crystal & symmetry & case & theory & remark & result & measured \\
\hline
Pt3Pd4Sn & C2/m & - & GGA-PBEsol & - & lowest zone-center optical phonon frequency (negative if imaginary) 72.45 cm⁻¹ & - \\
TiZrSnBaO6 & P4mm, #99 & - & SevenNet-0 (machine-learned potential) & - & average volume per atom 14.6 Å^3/atom & - \\
RhNb & Pmma, #51 & - & GGA-PBEsol & - & average volume per atom 15.3 Å^3/atom & RhNb (P4/mmm): volume 15.38 Å³/atom (diffraction) \\
Ag2Sc3Si4 & C2/m, #12 & - & SevenNet-l3i5 (machine-learned potential) & - & bulk modulus B0 92 GPa & - \\
AsSe2 & C2/m, #12 & under 8 GPa pressure & r2SCAN+D3(BJ) & - & longest Se bond length in the first coordination shell 2.630 Å; relative volume variation -21.87 % & - \\
Ga6As5Sb & P3m1, #156 & - & GGA-PBEsol & - & average volume per atom 23.6 Å^3/atom & - \\
NaNbTe2 & P-6m2 & - & HSE & - & enthalpy of formation -0.76 eV atom⁻¹ & - \\
In2NSb & P3m1, #156 & - & LDA & doubtful: it includes the strain energy of another functional's geometry & enthalpy of formation -0.02 eV atom⁻¹ & - \\
AuNiNb6 & Pm-3, #200 & - & SG4 & - & bulk modulus B0 199 GPa & - \\
KAsN2 & Fd-3m & - & r2SCAN+rVV10 & - & theoretical smallest direct gap 1.050 eV & - \\
PbAgNi2 & P4/mmm, #123 & - & HSE & doubtful: it includes the strain energy of another functional's geometry & enthalpy of formation 0.19 eV atom⁻¹ & - \\
In2TiF6 & P-3m1 & +0.8% uniaxial strain along [1-100] & r²SCAN & - & theoretical Eg 2.61 eV & - \\
m-zirconium(IV) oxide & - & sheared by +1.5% between the [010] and [100] axes & LAK & doubtful: the k-points may have missed a band edge, or a crossing of bands & electron effective mass m* 1.92 m₀ & - \\
BiAg5O5 & C2/m, #12 & - & r²SCAN & - & unit cell dimension a 11.44 Å; lattice parameter b 4.405 Å; cell length c 7.112 Å; crystallographic density Dx 8.581 g cm⁻³; nearest-neighbor distance averaged over all atoms 2.201 Å; conventional unit-cell parameter β 116.5 degrees & - \\
NiTi3S6 & R-3, #148 & - & mBEEF & - & DOS near EF (about ±0.2 eV) 0.338 states/eV per atom & - \\
PbPd5As & P4/mmm, #123 & (001) biaxial strain, ε = -0.8% & GGA-PBEsol & - & reflectance (589 nm) 63.65 %; index of refraction at 589 nm 2.859; extinction coefficient κ (λ = 589 nm) 4.070; index of refraction at 193 nm 1.577; extinction coefficient κ (λ = 193 nm) 1.768 & - \\